First-principles data

Within r2SCAN+rVV10, CaCuP2O7 (space group P21/c, No. 14) is found to have a cell length a of 5.204 Å, a cell parameter along the b axis of 7.998 Å, a cell parameter along the c axis of 13.184 Å and a unit cell parameter beta of 112.08 °.
Within PBE, RbCuZrSe3 (space group Cmcm, No. 63) is found to have a calculated band-gap energy of 0.28 eV. In the lab, RbCuZrSe3 (Cmcm) shows a band gap of 0.95 eV (diffuse reflectance).
Cs2Hg3S4 (space group Ibam, No. 72) was studied in revPBE+D3, where its V/N equals 29.6 A^3/atom. Experimentally, it has a volume of 29.19 Å³/atom (293 K, diffraction).
orthorhombic BeSiN2 (space group Pna21) was studied in PET-MAD, Reuss's bound at 300 K, on a structure that the potential relaxed and DFT didn't, where its bulk elastic modulus equals 217 GPa.
Within r2SCANh, defect chalcopyrite HgIn2Te4 (based on the r²SCAN-rVV10 crystal structure) is found to have a calculated band-gap energy of 1.43 eV. Experimentally, it has a band gap of 0.86 eV (defect chalcopyrite (uncertain), 298 K).
cotunnite-type SnCl2 (space group Pnma) (on the r2SCAN+rVV10 structure) was studied in HSE06 with spin-orbit coupling, where its calculated direct gap Eg^dir equals 4.10 eV. In experiments on it, the band gap is 3.9 eV (300 K, diffuse reflectance).
Within vdW-DF3-opt2, scheelite-type strontium molybdate(VI) is found to have a cell length a of 5.400 Å and a cell parameter along the c axis of 11.970 Å. When SrMoO4 (I41/a) is measured, a = 5.38, c = 11.98 Å (H0_4 type).
Within rev-vdW-DF2, rocksalt ytterbium(III) phosphide is found to have a cell length a of 5.578 Å. In the lab, YbP (Fm-3m) shows a = 5.554 Å (NaCl type).
chalcopyrite cadmium silicon diarsenide was studied in HSEsol, where its calculated direct gap Eg^dir equals 1.54 eV. Experiment gives it a band gap of 1.6 eV.
Within HISS, CsTmCdTe3 (space group Cmcm) (on the r2SCAN+rVV10 structure) (remark: 4f levels left out) is found to have a calculated direct gap Eg^dir of 2.55 eV. As measured, it has a band gap of 2.01 eV (orthorhombic).
cadmium silicon diphosphide chalcopyrite was studied in revPBE+D3, where its V/N equals 20.5 A^3/atom.
Within PET-OMat (a learned potential that was trained on PBE), at its own relaxed structure and not DFT's, ceria (cerium(IV) oxide) (space group Fm-3m, No. 225) is found to have a V/N of 13.6 A^3/atom. When it is measured, the volume is 13.20 Å³/atom (diffraction).
Within vdW-DF-cx, KCu3S2 (space group C2/m) is found to have a cell length a of 14.429 Å, a cell parameter along the b axis of 3.847 Å, a cell parameter along the c axis of 8.154 Å and a unit cell parameter beta of 113.00 °. When KCu3S2 (C2/m) is measured, a = 14.773, b = 3.946, c = 8.182 Å (single crystal, X-ray diffraction, on the paper's own axes).
Within revPBE, TiCoSn (space group F-43m) is found to have a μ_spin(Ti) of 0.29 μB and a μ_spin(Co) of 0.35 μB.
strontium gallium sulfide (space group Fddd, No. 70) was studied in PBEsol (remark: of the electrons alone, at long wavelengths), where its refractive index n equals 2.35 and its n_max − n_min equals 0.257.
KCu4AsS4 (space group P21, No. 4) (geometry: r2SCAN) was studied in mTASK, where its calculated direct gap Eg^dir equals 1.86 eV.